At the MS2 level, antifluorite Li2Se (-1% biaxial strain in the (111) plane) shows a volume per atom of 17.4 A^3/atom. Experiment gives unstrained Li2Se (Fm-3m) a volume of 18.05 Å³/atom (diffraction).

According to PET-OMat-S (machine-learned potential), AlB2-type MgB2 (P6/mmm) (-2.4% biaxial strain in the (11-20) plane) (remark: without LO-TO splitting) has a highest-frequency Γ mode without LO–TO splitting of 711 cm^-1.

According to LDA (VWN), TiTa2Al (P4/mmm) has a DOS near EF (about ±0.2 eV) of 1.065 states/eV per atom and a Fermi-surface average of vF of 2.919 10⁵ m/s.

At the LDA level, VRuN (P4/nmm) shows a DOS near EF (about ±0.2 eV) of 0.747 states/eV per atom.

According to rSCAN, ordered Si0.5Ge0.5 (P-3m1) (+1.2% uniaxial strain along [0001]) has a strain energy of 1.867 meV/atom and a uniaxial normal stress (compression negative) of 2.303 GPa.

According to Stillinger-Weber (force field), wurtzite ZnS (-1% biaxial strain in the (0001) plane) has a volume per atom of 19.6 A^3/atom. When unstrained ZnS (P63mc) is measured, the volume is 19.81 Å³/atom (diffraction).

At the PBE level, CaCuO2 (P4/mmm) (+1% biaxial strain in the (100) plane) shows a calculated band gap of 0.00 eV. In the lab, unstrained CaCuO2 (P4/mmm) shows a band gap of 1.5 eV.

According to PBEsol, ZrRuSi (F-43m) has a mass per unit volume of 6.779 g cm⁻³, an average nearest-neighbor distance of 2.598 angstrom, a cell parameter a of 6.000 angstrom and a mean Zr-site bond distance (CN = 4) of 2.598 angstrom.